Computed values

[r2SCAN] Hf3Rh4Si4 in Immm: net spin moment = 0.00 μB per atom
[r2SCAN] Ca2CdO3 in Cmcm: net spin moment = 0.00 μB per atom
[r²SCAN+U (on a learned potential's structures, which DFT didn't relax again where its forces were small, with any size correction from that potential's own relaxations)] Cu3O11SnTa3 in R-3c, ion: O, by: vacancy, directions: 1 (remark: here with no correction for the supercell's size): O vacancy migration barrier along the lowest-energy path = 0.37 eV
[r²SCAN+rVV10] B3N3Na2Se4Sn3 in P321: formation energy from the elements = -0.92 eV atom⁻¹
[RPBE] Br2SiTe7Y8 in P-1 (remark: −0.35 eV on another face): RPBE adsorption energy of H = -0.61 eV
[r²SCANh] silver thioarsenate in Pmn21: mean atomic volume = 22.6 A^3/atom [lab value: volume 22.33 Å³/atom (diffraction)]
[r²SCAN+U+rVV10] Ni8O7(O2) in R-3m: mean atomic volume = 9.1 A^3/atom
[r2SCAN] gallium antimonate in P21/c: mean atomic volume = 10.9 A^3/atom
[r2SCAN] AuCa3 in Pnma: formation energy from the elements = -0.50 eV atom⁻¹
[band alignment in G0W0 (on r²SCAN's bands)] As3Ba8K4O4Sb (0 0 1) in Pm: G0W0 ionization potential = 2.64 eV, G0W0 electron affinity = 0.52 eV
[r²SCAN+D4] TiTe5 in Cmcm: incompressibility = 24 GPa
[r²SCAN+rVV10] Ge4K2Ni4Y in I4/mmm: mean atomic volume = 21.7 A^3/atom
[r2SCAN] NaNb2O4 in Pnnm: mean atomic volume = 12.7 A^3/atom
[r2SCAN] Ag3SbS3 in P212121: net spin moment = 0.00 μB per atom
[r²SCAN+rVV10] BiLi2O6Ta in R3: density ρ = 7.62 g cm⁻³, signed distance to the hull of all other phases (positive above) = 27 meV atom⁻¹, cohesive energy of the solid = 5.27 eV atom⁻¹
[r²SCAN+rVV10] potassium metagallate in I-42d: shear elastic modulus = 31 GPa, E = 81 GPa
[r²SCAN+rVV10] Cd2ClF4H4N in Pnma: net spin moment = 0.00 μB per atom
[r²SCAN+D4] BiSSbSe2 in C2/m: mean atomic volume = 28.2 A^3/atom
[revTPSS] Be16Pd3Zn5 in P-43m: net spin moment = 0.00 μB per atom
[r2SCAN] Ir7Si4 in R-3m, slab: large (remark: −1.24 eV and −1.18 eV on other faces): NH3 adsorption energy (r2SCAN) = -1.51 eV
[r²SCAN+rVV10] NaSr4Cu2Si2Cl3 in R-3m: mean atomic volume = 24.6 A^3/atom
[G₀W₀@r²SCAN, before the exciton] H2SiCO in Cmc21: calculated G₀W₀ quasiparticle gap (excitonic effects neglected) = 7.57 eV
[r2SCAN] Mn4Rh6O19 in P-1: shear elastic modulus = 111 GPa, E = 286 GPa
[r²SCAN+rVV10] CuK11N12O12Si12 in P1: calculated band-gap energy = 2.85 eV
[r2SCAN] NbSe8Ti4 in P-3m1: net spin moment = 0.21 μB per atom
[r²SCAN+rVV10] GeSnSr in Pnma: density ρ = 5.17 g cm⁻³, signed distance to the hull of all other phases (positive above) = 90 meV atom⁻¹, cohesive energy of the solid = 3.68 eV atom⁻¹
[a learned potential, in random cells that it relaxed and DFT didn't] Ba2GaHoSe5 in Cmc21, pair: Ga Ho: MLFF-predicted energy of ordering for MLFF-relaxed structures not relaxed in DFT = 76 meV atom⁻¹
[r2SCAN] Ca7F15GdO in P-6m2: mean atomic volume = 11.9 A^3/atom
[r2SCAN] Cu2Cd5InS8 in P2: formation energy from the elements = -0.67 eV atom⁻¹
[r2SCAN] hexagonal yttrium indium oxide in P63cm: formation energy from the elements = -2.86 eV atom⁻¹
[r2SCAN] HoPd2Sn in Fm-3m: shear elastic modulus = 27 GPa, E = 75 GPa
[HSE06] C5H6O2N2 in Ibam: calculated direct gap Eg^dir = 4.48 eV